[PET-OMAD-S (machine-learned potential)] orthorhombic HfWO5 in No. 26 (remark: without LO-TO splitting): top zone-centre optical mode = 1026 cm-1
[MACE-MPA-0+D3(BJ) (machine-learned potential)] rhombohedral Mg2TiGeO6 in No. 146 (remark: without LO-TO splitting): top zone-centre optical mode = 701 cm-1
[PET-OMat-S (machine-learned potential)] tetragonal MgMnO3 in No. 140 (remark: without LO-TO splitting): top zone-centre optical mode = 790 cm-1
[SevenNet-l3i5 (machine-learned potential)] rhombohedral Hf4CrCN4 in No. 160 (remark: without LO-TO splitting): top zone-centre optical mode = 566 cm-1
[PET-OMat-S (machine-learned potential)] orthorhombic Ag3Cu3Sn2 in No. 25 (remark: without LO-TO splitting): top zone-centre optical mode = 176 cm-1
[PBE+D2] hexagonal lithium bromide (LiBr) in No. 194 (remark: without LO-TO splitting): top zone-centre optical mode = 463 cm-1 [experimental value: LiBr (Fm-3m): highest zone-centre phonon = 171 cm⁻¹ (film, 295 K, far-infrared transmission minimum)]
[PET-MAD-S 1.6 (machine-learned potential)] wurtzite GaN in P63mc, +2% biaxial strain in the (0001) plane, other dimensions held (remark: without LO-TO splitting): top zone-centre optical mode = 655 cm-1 [experimental value: unstrained GaN (P63mc): highest zone-centre phonon = 692 cm⁻¹ (300 K, inelastic x-ray scattering)]
[MACE-MPA-0+D3(BJ) (machine-learned potential)] tetragonal BaTi2SnO6 in No. 123 (remark: without LO-TO splitting): top zone-centre optical mode = 670 cm-1